According to rigid-ion Morse (force field), Mg2GeSiO6 (R3) (+0.5% biaxial strain in the (0001) plane) has a cell volume per atom of 10 Å3/atom. At the GFN1-xTB (tight binding) level, NbSi₄C₃Ge₂ (#156) (at 3 GPa) shows a cell volume per atom of 14 Å3/atom. At the DFT (PBE) level, HfTaSi₈C₁₀ (#8) shows a cell volume per atom of 11 Å3/atom. At the PET-MAD-S 1.6 (machine-learned potential) level, Sr₂TiSnO₆ (#87) (ε_[001] = -0.75%, uniaxial) shows a cell volume per atom of 13 Å3/atom. According to SevenNet-0 (machine-learned potential), NiFe2 (Fm-3m) has a cell volume per atom of 13 Å3/atom. At the DFT (PBEsol) level, Au (Fm-3m) shows a cell volume per atom of 17 Å3/atom. In experiments on Au (Fm-3m), the volume is 16.88 Å³/atom (293 K, diffraction). At the DFT-LDA level, NaH (#225) (-1% equibiaxial strain in (001)) shows a cell volume per atom of 13 Å3/atom. Experiment gives unstrained NaH (Fm-3m) a volume of 14.53 Å³/atom (diffraction). According to MACE-MPA-0 (machine-learned potential), delafossite LaCuO2 (R-3m) has a cell volume per atom of 18 Å3/atom. In the lab, it shows a volume of 18.10 Å³/atom (diffraction). At the DFT (PBE) level, SrMgH₄ (#123) shows a cell volume per atom of 13 Å3/atom. According to DFT (PBEsol), Cs₃YBr₆ (#225) (at 6 GPa) has a cell volume per atom of 36 Å3/atom. At the AM05 level, YAlN₂ (#123) shows a cell volume per atom of 12 Å3/atom. According to r2SCAN meta-GGA, Cu₂Ag₅In₃ (#6) has a cell volume per atom of 18 Å3/atom. According to MACE-MPA-0+D3(BJ) (machine-learned potential), TiSn₂S₅Se (#156) has a cell volume per atom of 22 Å3/atom. At the PET-OMat-S+D3(BJ) (machine-learned potential) level, MgI₂ (#166) (-1.5% equibiaxial strain in (0001)) shows a cell volume per atom of 33 Å3/atom. Experimentally, unstrained MgI2 (P-3m1) has a volume of 34.18 Å³/atom (150 K, diffraction). At the DFT (PBE) level, cubic perovskite CsCaCl3 (Pm-3m) shows a cell volume per atom of 33 Å3/atom. According to rev-vdW-DF2, MnNiS2 (R3m) (remark: not the ground state) has a cell volume per atom of 17 Å3/atom. At the DFT (PBE) level, GaBAs₂ (#160) shows a cell volume per atom of 19 Å3/atom. At the MACE-MPA-0 (machine-learned potential) level, ordered Ga₀.₇₅Al₀.₂₅P (#156) (ε_[0001] = -1%, uniaxial) shows a cell volume per atom of 21 Å3/atom. At the SevenNet-0 (machine-learned potential) level, TaVCN (#160) shows a cell volume per atom of 10 Å3/atom. At the DFT (PBEsol) level, W3Hf5Si6Ge2 (Pmm2) (-2.4% uniaxial strain along [010]) shows a cell volume per atom of 17 Å3/atom. At the r2SCAN meta-GGA level, PbSi₃C₂Ge₂ (#35) shows a cell volume per atom of 17 Å3/atom. At the GFN1-xTB (tight binding) level, ordered Sn₀.₂Si₀.₈C (#156) shows a cell volume per atom of 12 Å3/atom. According to MS2, BaB₆ (#221) has a cell volume per atom of 11 Å3/atom. In the lab, it shows a volume of 11.11 Å³/atom (diffraction). According to DFT (PBEsol), Cs₂PdI₆ (#225) (ε_[110] = +2%, uniaxial) has a cell volume per atom of 39 Å3/atom.